{"formula": "Mn2Pd3Ni", "sg": "C2/m", "xc": "AM05", "net moment [μB per atom]": 1.54}
{"formula": "Ru3Co2Rh3", "sg": "Pmm2", "case": "+4.5% [010]/[001] shear strain", "xc": "PBEsol+DMFT", "largest lasting moment of a d shell in the paramagnet [μB]": 0.652, "largest instantaneous moment of a d shell [μB]": 1.639, "mass enhancement of the quasiparticles": 1.548}
{"formula": "InBi4Se7", "sg": "P-3m1", "case": "+2% biaxial strain in the (0001) plane, other dimensions held", "xc": "r2SCAN+D3(BJ)", "energy relative to the unstrained cell [meV/atom]": 6.199, "mean in-plane stress, positive in tension [GPa]": 1.755}
{"formula": "CsNa2AsSe4", "sg": "I-42m", "xc": "r²SCAN", "computed smallest direct gap [eV]": 1.647}
{"formula": "Cu2NiSn", "sg": "P4/mmm", "case": "-4.5% uniaxial strain along [110], other dimensions held", "xc": "rMS-RPBEl", "density of states within about 0.2 eV of the Fermi level [states/eV per atom]": 0.404, "mean Fermi velocity [10⁵ m/s]": 7.518, "energy relative to the unstrained cell [meV/atom]": 27.21, "uniaxial stress, positive in tension [GPa]": -14.35}
{"formula": "Ti2FePd9", "sg": "P4/mmm", "xc": "EAM (force field)", "elastic constant C44 [GPa]": 61.34, "Poisson's ratio (Hill average)": 0.384, "longitudinal speed of sound in a polycrystal [km/s]": 4.550, "transverse speed of sound in a polycrystal [km/s]": 1.973, "elastic Debye temperature [K]": 268.3}
{"formula": "HfZr2S3Te3", "sg": "Cm", "case": "(001) biaxial strain, ε = -2.4%", "xc": "r2SCAN+D3(BJ)", "lattice constant a [Å]": 19.24, "lattice constant b [Å]": 3.695, "lattice constant c [Å]": 6.623, "density [g/cm³]": 5.957, "mean distance to the nearest neighbour [Å]": 2.631, "shortest distance from S to its first shell of neighbours [Å]": 2.473}
{"formula": "VPt3Se6Te2", "sg": "P3m1", "case": "ε_[11-20] = +2%, uniaxial", "xc": "HSE06+D3(BJ)", "net moment [μB per atom]": 0.14}
{"formula": "K2PbCl4", "sg": "C2/m", "case": "keeping the Rb2PbCl4 lattice", "xc": "PBE0", "computed smallest direct gap [eV]": 5.050}
{"formula": "WTiMo2Te8", "sg": "Imm2", "case": "ε_[010] = -2.4%, uniaxial", "xc": "r2SCAN+rVV10", "volume [Å³ per atom]": 25.6}
{"formula": "fluorite-type SiO2", "sg": "Fm-3m", "xc": "GGA-PBEsol", "volume [Å³ per atom]": 7.8, "experiment": "SiO2 (P3221): volume = 12.56 Å³/atom (diffraction)"}
{"formula": "RbK2Cu3P2", "sg": "R-3m", "case": "+1.5% uniaxial strain along [11-20]", "xc": "GGA-PBEsol", "volume [Å³ per atom]": 23.1}
{"formula": "Ni2PbGa2", "sg": "P63/mmc", "case": "keeping the Pt2PbGa2 lattice", "xc": "MACE-MPA-0 (machine-learned potential)", "bulk modulus [GPa]": 37}
{"formula": "TaCo3", "sg": "R-3m", "xc": "r²SCAN", "volume [Å³ per atom]": 11.7, "experiment": "volume = 12.21 Å³/atom (diffraction)"}
{"formula": "Au5Cu3", "sg": "I4mm", "xc": "GGA-PBEsol", "bulk modulus [GPa]": 171}
{"formula": "akermanite Ca2MgSi2O7", "xc": "SevenNet-l3i5 (machine-learned potential)", "energy of formation [eV per atom]": -2.97, "experiment": "formation enthalpy = -3876.9 kJ/mol (298 K)"}
{"formula": "Sr2CuZn2Sb3", "sg": "P63/mmc", "case": "pressure: 2 GPa", "xc": "r²SCAN", "lattice constant a [Å]": 4.475, "lattice constant c [Å]": 23.87, "density [g/cm³]": 5.895, "mean distance to the nearest neighbour [Å]": 2.810, "shortest distance from Zn to its first shell of neighbours [Å]": 2.683, "longest distance from Zn to its first shell of neighbours [Å]": 2.761}
{"formula": "La5Ag4Cd", "sg": "P4/mmm", "case": "(001) biaxial strain, ε = -1%", "xc": "r²SCAN", "strain normal to the (001) plane [%]": 1.256}
{"formula": "As2Se5", "sg": "C2/m", "xc": "rev-vdW-DF2", "volume [Å³ per atom]": 25.1}
{"formula": "CuCo2Sn2", "sg": "Pmma", "case": "-0.8% biaxial strain in the (100) plane", "xc": "GGA-PBEsol", "longest distance from Sn to its first shell of neighbours [Å]": 2.766, "strain normal to the (100) plane [%]": 0.578}
{"formula": "Na2AgTlF6", "sg": "R3", "case": "pressure: 5 GPa", "xc": "r²SCAN", "remark": "doubtful", "hole mass (harmonic mean over directions) [m_e]": 8.749}
{"formula": "AgAl2S4", "sg": "P-42m", "xc": "HSE06", "energy of formation [eV per atom]": -0.78}
{"formula": "CsKLaBiS4", "sg": "P2/m", "xc": "GGA-PBEsol", "energy of formation [eV per atom]": -1.36}
{"formula": "CaCdPH", "sg": "P63mc", "case": "(0001) biaxial strain, ε = +1%", "xc": "HSE06", "computed smallest direct gap [eV]": 2.143, "hole mass (harmonic mean over directions) [m_e]": 0.761, "energy relative to the unstrained cell [meV/atom]": 1.252, "mean in-plane stress, positive in tension [GPa]": 1.149}
{"formula": "Tl2PbZn2S4", "sg": "C2/m", "xc": "HSE06", "computed band gap [eV]": 1.89}
{"formula": "Ni2Cu2Al3", "sg": "I4mm", "case": "(001) biaxial strain, ε = +1.2%", "xc": "r²SCAN", "strain normal to the (001) plane [%]": -1.697}
{"formula": "Ag2Al", "sg": "Cmmm", "case": "ε_[010] = -0.5%, uniaxial", "xc": "r²SCAN", "longest distance from Al to its first shell of neighbours [Å]": 2.968, "mean transverse strain [%]": 0.177}
{"formula": "Ga3AlP2As2", "sg": "Fmm2", "xc": "PBEsol+D3", "volume [Å³ per atom]": 21.4}
{"formula": "SnReSe4", "sg": "P2/m", "xc": "optB88-vdW", "density of states within about 0.2 eV of the Fermi level [states/eV per atom]": 0.587, "spin polarisation near the Fermi level [%]": 28.43, "largest spin moment on one atom [μB]": 0.878}
{"formula": "Li4RhAg3", "sg": "R-3m", "xc": "HSE06", "density of states within about 0.2 eV of the Fermi level [states/eV per atom]": 0.230, "shear modulus (Hill average) [GPa]": 18.41, "Young's modulus (Hill average) [GPa]": 49.56, "elastic constant C11 [GPa]": 98.18, "elastic constant C12 [GPa]": 39.49, "elastic constant C13 [GPa]": 25.24}
{"formula": "BeZn3Cd6S2Te8", "sg": "P1", "xc": "HSE06", "computed smallest direct gap [eV]": 1.603}
{"formula": "HfNbCSi", "sg": "P-3m1", "xc": "PET-OMAD-S (machine-learned potential)", "elastic constant C44 [GPa]": 150.4, "Poisson's ratio (Hill average)": 0.262, "longitudinal speed of sound in a polycrystal [km/s]": 5.890, "transverse speed of sound in a polycrystal [km/s]": 3.347, "elastic Debye temperature [K]": 454.9}